Calculated properties

We ran PBEsol on SnV2CS2 in P-3m1 and found that its shear modulus is 36 GPa and its Young's modulus is 99 GPa.
We ran r²SCAN on NiRu3Sb8 in P2/m and found that its shear modulus is 73 GPa and its Young's modulus is 181 GPa.
When Heusler Fe2TiSn in Fm-3m is calculated with r²SCAN, the shear modulus is 74 GPa and the Young's modulus is 188 GPa.
When Ba5Sn4O13 in P4/mmm, no. 123 is calculated with r²SCAN, the shear modulus is 81 GPa and the Young's modulus is 203 GPa.
When Mg4VS5 in I4/m, no. 87 is calculated with r2SCAN+rVV10, the shear modulus is 60 GPa and the Young's modulus is 145 GPa.
We ran r²SCAN on Ni3Te4 in P-3m1 and found that its shear modulus is 23 GPa and its Young's modulus is 60 GPa.
We ran r²SCAN on Rb3Bi7O9Te3 in P63 and found that its shear modulus is 9 GPa and its Young's modulus is 23 GPa.
When Rb6Pb6Ti4Si2O21 in P-31m, no. 162 is calculated with r²SCAN, the shear modulus is 22 GPa and the Young's modulus is 55 GPa.
When Ca3InO in Pm-3m is calculated with r²SCAN, the shear modulus is 30 GPa and the Young's modulus is 76 GPa.
When Y16InSi11 in P-4 is calculated with r²SCAN, the shear modulus is 43 GPa and the Young's modulus is 107 GPa.
When ordered Zr0.0625Ti0.9375O2 in I-4m2, no. 119 is calculated with r²SCAN, the shear modulus is 59 GPa and the Young's modulus is 160 GPa.
Measurements on TaB2 (P6/mmm) find a shear modulus of 228 GPa (powder) and a Young's modulus of 551 GPa. When AlB2-type TaB2 in P6/mmm, no. 191 is calculated with r²SCAN, the shear modulus is 205 GPa and the Young's modulus is 507 GPa.
When CuRh2Te4 in C2/m, no. 12 is calculated with r2SCAN+rVV10, the shear modulus is 31 GPa and the Young's modulus is 82 GPa.
When Cu3ScTe3 in Imm2, no. 44 is calculated with r2SCAN+rVV10, the shear modulus is 28 GPa and the Young's modulus is 71 GPa.
When MoSiO5 in P2/c, no. 13 is calculated with r2SCAN+U+rVV10, the shear modulus is 57 GPa and the Young's modulus is 126 GPa.
When GeSb2S4 in R-3m is calculated with r2SCAN+rVV10, the shear modulus is 26 GPa and the Young's modulus is 65 GPa.
When TiMoTe4 in C2/m, no. 12 is calculated with r2SCAN+D4, the shear modulus is 16 GPa and the Young's modulus is 40 GPa.
We ran r²SCAN on BaPt3O4 in Pm-3n, no. 223 and found that its shear modulus is 74 GPa and its Young's modulus is 196 GPa.
When BaScSbS in P4/nmm, no. 129 is calculated with r2SCAN+rVV10, the shear modulus is 30 GPa and the Young's modulus is 76 GPa.
When monoclinic NbO(PO4) in P21/c is calculated with r²SCAN, the shear modulus is 53 GPa and the Young's modulus is 122 GPa.
When Ca3SiO5 (phase not stated) is measured, the Young's modulus is 135 GPa. We ran r²SCAN on Ca3SiO5 in Cm, no. 8 and found that its shear modulus is 52 GPa and its Young's modulus is 129 GPa.
When AcSi2 in P4_2/mmc, no. 131 is calculated with r2SCAN+rVV10, the shear modulus is 32 GPa and the Young's modulus is 85 GPa.
When Pd6PtAu2Hg9 in Cmmm, no. 65 is calculated with r²SCAN, the shear modulus is 20 GPa and the Young's modulus is 56 GPa.
We ran r²SCAN on W3Ni12Ge in P4/mmm, no. 123 and found that its shear modulus is 104 GPa and its Young's modulus is 274 GPa.
When V3O7 in P4/nmm, no. 129 is calculated with r²SCAN, the shear modulus is 70 GPa and the Young's modulus is 185 GPa.
When SrPdO3 in Pbca, no. 61 is calculated with r2SCAN+rVV10, the shear modulus is 46 GPa and the Young's modulus is 117 GPa.
We ran r2SCAN+D4 on MoTe2 in P21/m and found that its shear modulus is 17 GPa and its Young's modulus is 44 GPa.
We ran r²SCAN on KC2Sb in P21/m and found that its shear modulus is 27 GPa and its Young's modulus is 64 GPa.
We ran r2SCAN+rVV10 on Ba6Hf3O10(O2)2 in C2/c, no. 15 and found that its shear modulus is 70 GPa and its Young's modulus is 177 GPa.
We ran r²SCAN on Cs2SrI4 in Pbam, no. 55 and found that its shear modulus is 5 GPa and its Young's modulus is 12 GPa.
We ran r2SCAN+U+rVV10 on Ni6V2W2O17 in R32, no. 155 and found that its shear modulus is 41 GPa and its Young's modulus is 107 GPa.
We ran r²SCAN on β-MgSO4 and found that its shear modulus is 50 GPa and its Young's modulus is 122 GPa.